Within r²SCAN, Rb4F7 [I23] is found to have a bulk modulus of 26 GPa.
BeCdSi2P4 [I-4] was studied in GGA-PBE, where its net spin moment equals 0.00 μB/atom.
AgCrOF2 [Pmma] was studied in GGA-PBE, where its density equals 5.89 g/cm3, its energy relative to competing phases equals 237 meV per atom, its crystal binding energy relative to isolated atoms equals 4.05 eV per atom and its N(E_F) equals 0.03 per eV per atom.
BaCrTeO6 [Cc] (double counting: following, kelvin: 600) was studied in PBEsol+DMFT at 600 K, paramagnetic, where its paramagnetic DFT+DMFT gap equals 0.3 eV, its largest long-lived local moment along one axis in paramagnetic DMFT equals 2.0 Bohr magnetons and its maximum DMFT instantaneous local moment √⟨m_z²⟩ equals 2.33 Bohr magnetons.
Y2BeB3 [P6/mmm] was studied in r²SCAN, where its B-p PDOS at E_F equals 0.086 per eV per atom of any kind.
ZrOsSi [Pnma] was studied in GGA-PBE, where its modulus of elasticity in shear equals 102 GPa and its modulus of elasticity equals 263 GPa.
K6FeCrS6 [Cm] was studied in r²SCAN, where its density equals 2.24 g/cm3, its energy relative to competing phases equals 6 meV per atom and its crystal binding energy relative to isolated atoms equals 3.44 eV per atom.
Within r²SCAN, KFe2Co2As4 [P2/m] (remark: the magnetic order is undecided) is found to have a net spin moment of 0.00 μB/atom.
Within r²SCAN, Sm3AgSiS7 [P63] is found to have a V/N of 21.5 Å3/atom.
Within r²SCAN, Cu2MnVS4 [Pm] is found to have a largest atomic magnetic moment of 3.72 Bohr magnetons, a spontaneous magnetization of 0.00 T, an absolute spin polarisation at the Fermi level of 0.0 % and a min(E_non-FM) − E_FM of -28 meV per magnetic atom.
Within r²SCAN, Li2CdO2 [Fdd2] is found to have a heat of formation of -1.64 eV per atom.
Within r²SCAN, SrC6 [R-3m] is found to have a heat of formation of -0.08 eV per atom.
Within HSE, CaBi2Se2S2 [R-3m] is found to have a calculated band gap E_g of 1.61 eV.
B3O4F [P21] was studied in evGW0, where its calculated band gap E_g equals 12.80 eV.
TlCdI3 [Pnma] was studied in GGA-PBE, where its V/N equals 39.7 Å3/atom.
Within r2SCAN+U+rVV10, CuMnF5 [C2/c] is found to have a net spin moment of 0.00 μB/atom.
Within r²SCAN, Y2NiVO6 [P21/c] is found to have a density of 5.81 g/cm3 and a crystal binding energy relative to isolated atoms of 6.48 eV per atom.
LiZnP [P63mc] was studied in r²SCAN, where its V/N equals 15.0 Å3/atom. In experiments on LiZnP (F-43m), the volume is 16.08 Å³/atom (diffraction).
Within r²SCAN, Co3GaSn2 [P6/mmm] is found to have a net spin moment of 0.00 μB/atom.
LiRh4As2 [R-3m] was studied in r2SCAN+rVV10, where its heat of formation equals -0.56 eV per atom.
Within r²SCAN, CuNiO2 [C2] is found to have a V/N of 9.4 Å3/atom.
GdAu6Si2 [P4/mmm] was studied in GGA-PBE, where its calculated band gap E_g equals 0.00 eV.
CsVBr3 [P63/mmc] was studied in HSE, where its heat of formation equals -1.77 eV per atom.
ClO2F [P212121] was studied in r2SCAN+rVV10, where its V/N equals 14.8 Å3/atom.